formula, symmetry, system, theory, remark, result, experiment
TlTaS3, "Pnma, No. 62", -, HSE06 hybrid DFT, -, mean atomic volume 24.1 Å³/atom, volume = 22.97 Å³/atom (diffraction)
pyrite-type platinum diarsenide, -, -, PBE0, -, Debye characteristic temperature 398 K, Debye temperature = 325 K (approximate)
Ba2YCu3O7, Pmmm, -, r2SCAN0, -, net magnetization 0.00 μB per atom, -
Sr, Fm-3m, -, vdW-DF3-opt2, -, v_L 2.84 km/s; transverse sound velocity 1.62 km/s; Debye characteristic temperature 133 K, "longitudinal speed of sound = 2780 m/s (α (Cu type, fcc)), transverse speed of sound = 1520 m/s, Debye temperature = 147 K (0 K, calorimetric)"
hexagonal MnPtGa, -, -, revPBE, -, formation energy per atom -0.48 eV atom⁻¹, -
chiolite Na5Al3F14, -, -, HSE06+D3, -, mean atomic volume 11.3 Å³/atom, volume = 11.63 Å³/atom (diffraction)
bismuth telluride chloride (BiTeCl), "P6_3mc, No. 186", -, HSE06+D3, -, "computed smallest direct band-gap energy E_g,dir 1.71 eV", "band gap = 0.77 eV (an absorption edge that doping may raise slightly, at 5 K, by infrared transmission, on thin flakes)"
KY(TeO3)2, "Pnma, No. 62", -, DFT (PBEsol), -, mean atomic volume 17.2 Å³/atom, "volume = 17.39 Å³/atom (298 K, diffraction)"
1T-ferrous iodide, -, -, HSEsol, -, "computed smallest direct band-gap energy E_g,dir 2.90 eV", -
chrysoberyl (beryllium aluminum oxide), -, -, DFT-LDA, "of the electrons alone, at long wavelengths", refractive index 1.78; double refraction 0.00769, "refractive index = 1.75 (at 589 nm), size of the birefringence = 0.009 (chrysoberyl, single crystal, natural gem)"
K2CuIn3Se6, C2/c, on the r2SCAN+rVV10 structure, r2SCAN0, -, computed E_gap 2.75 eV, -
beta-Ti3Au, Pm-3n, -, PBE0, -, m_spin(Ti) 0.63 μ_B, -
stibnite antimony sulfide, -, -, HSE06 hybrid DFT, -, electronic part of the relative permittivity (ε_el) 8.98, "electronic permittivity = 9.5 (along c, 320 K, infrared reflectance)"
filled skutterudite LaFe4Sb12, -, -, DFT-LDA, -, bulk elastic modulus 107 GPa, "bulk modulus = 89 GPa (skutterudite, 298 K, 99% dense)"
Pd2HfIn, Fm-3m, -, DFT (PBEsol), -, formation energy per atom -0.72 eV atom⁻¹, -
demicheleite-(Br) (bismuth sulfide bromide), "Pnma, No. 62", -, DFT-LDA, -, mean atomic volume 25.4 Å³/atom, volume = 26.00 Å³/atom (diffraction)
rutile titania, "P4_2/mnm, No. 136", -, SCAN, -, cell length a 4.588 Å; lattice constant c 2.949 Å, a = 4.593 Å (rutile)
orthorhombic tantalum(V) nitride, -, -, DFT-LDA, -, maximum phonon frequency at Γ with the non-analytical term correction 949 cm⁻¹, -
BaSO4, Pnma, -, r2SCAN meta-GGA, -, isotropic shear modulus 20.4 GPa; isotropic Young's modulus 54.7 GPa; Poisson coefficient ν in the isotropic approximation 0.344; elastic stiffness constant C11 96.9 GPa; elastic stiffness constant C12 51.7 GPa; elastic stiffness constant C13 35.0 GPa, "shear modulus = 22.3 GPa (barite), Young's modulus = 57.8 GPa (barite, polycrystal, natural massive barite), Poisson's ratio = 0.31 (barite)"
Cs2In2(Te4O10)(TeO3)2, "P-1, No. 2", -, r2SCANh, -, computed E_gap 4.32 eV, -
beta-manganese(II) sulfide, -, -, rVV10, -, formation energy per atom -0.63 eV atom⁻¹, "formation enthalpy = -47.6 kcal/mol (β, sphalerite, 298 K)"
rock salt lanthanum monosulfide, -, -, PBE0, without LO-TO splitting, highest Γ-point phonon frequency 265 cm⁻¹, -
skutterudite CeFe4P12, -, -, PBE0, -, elastic stiffness constant C33 372 GPa; elastic stiffness constant C44 138 GPa; elastic stiffness constant C66 138 GPa, -
calcite-type cobalt(II) carbonate, -, -, r2SCANh, -, cell length a 4.647 Å; lattice constant c 14.826 Å, a = 4.68 Å (cobaltocalcite)
KCN, Pmmn, -, AM05, -, mean atomic volume 23.4 Å³/atom, -
Ba2TbNbO6, "I4/m, No. 87", -, DFT (PBEsol), -, electronic part of the relative permittivity (ε_el) 4.92, -
CePO4, P21/c, -, B3LYP, -, isotropic shear modulus 51.2 GPa; isotropic Young's modulus 133 GPa; Poisson coefficient ν in the isotropic approximation 0.297; elastic stiffness constant C11 232 GPa; elastic stiffness constant C12 71.3 GPa; elastic stiffness constant C13 71.6 GPa, "shear modulus = 58 GPa (polycrystal), Young's modulus = 150 GPa (polycrystal)"
CdSb-type zinc monoarsenide, -, -, r2SCAN+rVV10, -, formation energy per atom -0.19 eV atom⁻¹, -
BaGa2Si2O8, "C2/c, No. 15", -, HSE06+D3, -, formation energy per atom -2.71 eV atom⁻¹, -
Ba3Dy2P4S16, "Pbcn, No. 60", -, HSE06 hybrid DFT, 4f levels left out, computed E_gap 3.45 eV, -
Cu2MnIn, Fm-3m, -, optB88-vdW, -, m_spin(Mn) 3.60 μ_B, -
spinel zinc thiochromite, "Fd-3m, No. 227", -, RPBE, -, isotropic shear modulus 39.1 GPa; isotropic Young's modulus 101 GPa; Poisson coefficient ν in the isotropic approximation 0.286; elastic stiffness constant C11 121 GPa; elastic stiffness constant C12 56.9 GPa; elastic stiffness constant C13 56.9 GPa, -